r2SCAN meta-GGA run on Sn3Si5Ge8 (I-4), In substituting for Si (site 2 of 3), 1 in 10 finished: lattice constant a = 5.766 Å, lattice constant c = 23.32 Å, mean distance from the doped site to its 4 nearest neighbours = 2.605 Å, change in volume per atom = 1.942 %
rev-vdW-DF2 run on tetragonal Hf2TaNi (P4/mmm, No. 123), (110)-oriented surface, film thickness 13.2 Å finished: work function = 4.31 eV
DFT (PBEsol) run on cubic SrY2O4 (Fd-3m, No. 227) finished: volume = 16.3 Å³ per atom; vs experiment: SrY2O4 (Pnma): volume = 14.58 Å³/atom (diffraction)
r2SCAN meta-GGA run on triclinic Pt3BSi8P6 (P1, No. 1), dopants on nearby sites (remark: doubtful) finished: interaction energy of the pair (negative for attraction) = -0.009 eV
DFT (PBEsol) run on tetragonal NiZnAl4 (I4_1/amd, No. 141), (110)-oriented surface, film thickness 6.1 Å finished: work function = 4.56 eV
HSE06 hybrid DFT run on Au3Cu2Ge (P4/mmm), (110) surface, 4.4 Å film finished: calculated band gap = 0.00 eV
HSE06 hybrid DFT run on hexagonal NbN (P-62m, No. 189), neutral vacant N site (VN), N-rich environment, 36 atoms per supercell (remark: doubtful: it includes the strain energy of another functional's geometry) finished: formation energy = 3.44 eV
r2SCAN meta-GGA run on Ba6CaMg, (100) thin film, ~10 Å thick ({110} of the parent tetragonal lattice), outermost Ca replaced by Li finished: density of states within about 0.2 eV of the Fermi level = 1.478 states/eV per atom
r2SCAN meta-GGA run on rhombohedral V7Mo (R-3m, No. 166), substitutional Ta on the Mo site (Ta_{Mo}), 1/4 substitution finished: substitution energy = 0.47 eV
r2SCAN meta-GGA run on trigonal Rh2Pt7 (P-31m, No. 162), (10-10)-oriented surface, film thickness 8.2 Å finished: density of states within about 0.2 eV of the Fermi level = 1.814 states/eV per atom
r2SCAN+D3(BJ) run on monoclinic TaSnSSe3 (Pm, No. 6) finished: formation energy = -0.71 eV per atom
DFT (PBEsol) run on rhombohedral Cd2Zn3STe4 (R3m, No. 160), (11-20)-oriented surface, film thickness 6.5 Å finished: electron affinity = 3.70 eV
DFT (PBEsol) run on NbPd2, (110) thin film, thickness of about 9 Å, with substitution of the outermost Nb by Hf finished: mean distance to the nearest neighbour = 2.680 Å, height between the outermost atoms = 7.136 Å, distance from a replaced site to the nearest atom of the rest of the film = 2.727 Å
HISS run on tetragonal Rh2Ni2AsP (P4mm, No. 99), substitutional Bi on the As site (BiAs), 1/4 substitution finished: density of states within about 0.4 eV of the Fermi level = 0.114 states/eV per atom
r2SCAN meta-GGA run on rhombohedral CoPd5 (R32, No. 155), substitutional Cu on the Co site (CuCo), 1/4 substitution finished: density of states within about 0.4 eV of the Fermi level = 1.188 states/eV per atom, spin polarisation near the Fermi level = -44.92 %, net spin moment of the cell = 12.86 μB, largest spin moment on one atom = 2.326 μB
BLYP run on La3Rh18GaSi11 (C2) finished: density of states within about 0.4 eV of the Fermi level = 0.374 states/eV per atom
DFT (PBEsol) run on Hf2Si, (10-10) thin film, thickness of about 12 Å, with substitution of the outermost Hf by Zr finished: mean distance to the nearest neighbour = 2.696 Å, height between the outermost atoms = 10.92 Å, distance from a replaced site to the nearest atom of the rest of the film = 2.738 Å
optB88-vdW run on rhombohedral Rb2AuCl (R-3m, No. 166), (10-10)-oriented surface, film thickness 5.4 Å (remark: doubtful: it includes the strain energy of another functional's geometry) finished: surface energy = 0.28 J/m²
DFT (PBEsol) run on trigonal TaSi2 (P3_112, No. 151), substitutional Na on the Si site (NaSi), 1/18 substitution finished: substitution energy = 3.37 eV
AM05 run on cubic Ti4Co7Ge6 (Im-3m, No. 229), substitutional Nb on the Ti site (NbTi), 1/8 substitution finished: density of states within about 0.4 eV of the Fermi level = 0.818 states/eV per atom
HSE06 hybrid DFT run on orthorhombic MgZrRh (Pnma, No. 62), (001)-oriented surface, film thickness 8.2 Å finished: calculated band gap = 0.00 eV
DFT-LDA run on Mg14NiSn (P-6m2), neutral Mg vacancy (next to 10 Mg and 2 Sn), 32-atom cell finished: density of states within about 0.4 eV of the Fermi level = 0.404 states/eV per atom
r2SCAN meta-GGA run on tetragonal Sc2AsSb (P4/mmm, No. 123), (110)-oriented surface, film thickness 11.2 Å finished: surface energy = 0.57 J/m²
HSE06 hybrid DFT run on Sc2O2ClBr, substitutional Te on the Br site (TeBr) in a sheet, 1/4 substitution (remark: doubtful) finished: electron affinity = 5.70 eV
r2SCAN+SOC run on monoclinic Y4SnSbSe2 (P2/m, No. 10) finished: formation energy = -1.61 eV per atom
AM05 run on tetragonal CsLiMnTe2 (I-4m2, No. 119), neutral Mn interstitial (Mn_{i}), 45-atom supercell, elemental reference states (remark: not the ground state; doubtful: it includes the strain energy of another functional's geometry) finished: formation energy = 2.49 eV
r2SCAN+SOC run on VMo4Ir5 (P4/mmm) (remark: doubtful: it includes the strain energy of another functional's geometry) finished: formation energy = -0.36 eV per atom
r2SCAN meta-GGA run on orthorhombic Sr4MgLa (Amm2, No. 38) finished: volume = 45.7 Å³ per atom
HSE06 hybrid DFT run on tetragonal Pt2Ni (I4/mmm, No. 139), (100)-oriented surface, film thickness 4.1 Å finished: magnetic moment = 0.74 μB per atom
r2SCAN meta-GGA run on MgRhGa (P31m), Sn substituting for Mg, 1 in 9 finished: substitution energy = 0.37 eV
HSE06 hybrid DFT run on GeTe, 2D form finished: electron affinity = 3.31 eV
DFT (PBEsol) run on V3MoMn4 (Pmmm) finished: density of states within about 0.4 eV of the Fermi level = 0.802 states/eV per atom